[RPBE+D3] BiSbSTe2, sheet, two layers, turned 180°, Te over Te (remark: doubtful): ionization energy = 5.0 eV
[PBE+D3+SOC] ordered GaSe0.5S0.5, isolated sheet, bilayer, 0° twist, S atop Ga (remark: doubtful): CBM depth below vacuum = 3.7 eV
[PBE+D3(BJ)] GaIn3Te2S2 [#156]: enthalpy of formation = -0.4 eV/atom
[PW91] AlCo2W [#123] (remark: doubtful: it includes the strain energy of another functional's geometry): enthalpy of formation = -0.1 eV/atom
[r²SCAN] Al2Ni2Cu3Ag [#25]: enthalpy of formation = -0.2 eV/atom
[GGA-PBE] Co2Al2WTi [#44], superlattice, 1/1 stacking: density ρ = 8.369 g/cm3, mean distance to the closest neighbouring atom = 2.509 Å, unit-cell parameter a = 4.875 Å, unit-cell parameter b = 4.955 Å, lattice constant c = 6.629 Å, average distance from Co to its 6 nearest neighbors = 2.413 Å
[r²SCAN] Nb5TaN6 [#189]: unit-cell parameter a = 5.138 Å, lattice constant c = 5.592 Å, density ρ = 9.474 g/cm3, mean distance to the closest neighbouring atom = 2.203 Å, average distance from N to its 6 nearest neighbors = 2.211 Å
[PBE+D3(BJ)] platinum diselenide, isolated sheet, 180°-twisted bilayer, Se-on-Se stacking: unit-cell parameter a = 3.704 Å, mean distance to the closest neighbouring atom = 2.516 Å, vertical height h between the lowest and highest atoms = 8.896 Å, centre-to-centre interlayer spacing = 6.240 Å
[rVV10] PbGeSe2Te, isolated sheet, 2L, θ = 180°, Se atop Te (remark: doubtful): WF = 5.8 eV
[GGA-PBEsol] wurtzite mercury sulfide [#186]: average volume per atom = 26 Å³ per atom; vs measured: HgS (F-43m): volume = 25.05 Å³/atom (diffraction)
[PET-OMat-S (machine-learned potential)] ordered PtGe0.5Si0.5 [#31]: enthalpy of formation = -0.6 eV/atom
[GGA-PBE] H2CaCdO2Cl2 [P3m1], 1 + 1 superlattice (remark: doubtful): directionally averaged hole effective mass (harmonic mean) = 1.694 m₀
[r²SCAN] Sn3Mg3S4Se2 [#10], superlattice, 1/1 stacking: D(E) averaged from about 0.4 eV below to about 0.4 eV above EF = 0.049 states/eV per atom
[HSEsol] molybdenum ditelluride, isolated sheet, 180°-twisted bilayer, Te-on-Te stacking: CBM depth below vacuum = 3.7 eV
[LDA] TaWS4 [P-6m2]: theoretical Eg = 0.0 eV
[GGA-PBE] ordered Sc0.5In0.5N [#166]: average volume per atom = 12 Å³ per atom